Compound & Space group & Method & Remark & Energy of formation [eV per atom] & measured \\
\hline
BiInOF$_5$ & C2/m & SevenNet-0 (machine-learned potential) & - & -2.01 & - \\
RuAgK$_2$F$_6$ & Fm$\bar{3}$m & SCAN & doubtful: it includes the strain energy of another functional's geometry & -2.20 & - \\
GeZn$_3$O$_4$ & P4/mmm & GGA-PBEsol & - & -1.13 & - \\
Cd$_3$ZnBe$_2$SSe$_5$ & P3m1 & RPBE & - & -0.55 & - \\
Zr4GeO10 & R-3m & r²SCAN & doubtful: it includes the strain energy of another functional's geometry & -3.14 & - \\
TlFe$_2$ & Cmmm & BLYP & not the ground state; doubtful: it includes the strain energy of another functional's geometry & 0.75 & - \\
Si2GeSn & R3m & WC & - & 0.11 & - \\
CO2 & C2/c & MACE-MPA-0 (machine-learned potential) & - & -0.94 & - \\
LuTaO$_4$ (lutetium tantalate) & Pmn2$_1$ & r²SCAN & - & -3.34 & - \\
Eu$_2$Ca$_2$Li$_5$As$_5$ & Cmcm & PBE+U & - & -0.85 & - \\
FeMnNi & Fmm2 & GGA-PBE & - & 0.02 & - \\
NaCl-type aluminum arsenide & - & WC & doubtful: it includes the strain energy of another functional's geometry & -0.24 & AlAs (F-43m): formation enthalpy = -116.3 kJ/mol (298.15 K) \\
Al$_2$BiScO$_6$ & P4/mmm & r²SCAN & - & -2.72 & - \\
ordered Ge$_{0.2}$Sn$_{0.8}$C & R3m & GGA-PBEsol & - & 0.89 & - \\
GaIn$_2$Sb$_3$ & P3m1 & WC & - & -0.08 & - \\
GeSc$_2$S$_2$Te$_2$ & I$\bar{4}$m2 & PET-MAD-S 1.6 (machine-learned potential) & - & -1.18 & - \\
ordered Hf$_{0.2}$Ti$_{0.8}$N & I4/m & PET-OMat-S (machine-learned potential) & - & -1.78 & - \\
MgZn5Te6 & Pmm2 & PBE+D2 & doubtful: it includes the strain energy of another functional's geometry & -0.43 & - \\
BeCdF$_4$ & Cmmm & GGA-PBEsol & - & -2.46 & - \\
TiTaN$_2$ & Amm2 & GGA-PBEsol & - & -1.47 & - \\
NaVOH3 & P-1 & GGA-PBE & not the ground state & -0.55 & - \\
VTa$_3$Se$_8$ & P3m1 & GGA-PBE & doubtful: it includes the strain energy of another functional's geometry & -0.78 & - \\
tetragonal palladium(II) fluoride & - & PW91 & doubtful: it includes the strain energy of another functional's geometry & -1.06 & formation enthalpy = -495 kJ/mol (at 298 K, by solution calorimetry) \\
tetragonal SrHfO3 & I4/mcm & MACE-MPA-0 (machine-learned potential) & - & -3.55 & SrHfO3 (Pnma): formation enthalpy = -426.26 kcal/mol (298 K) \\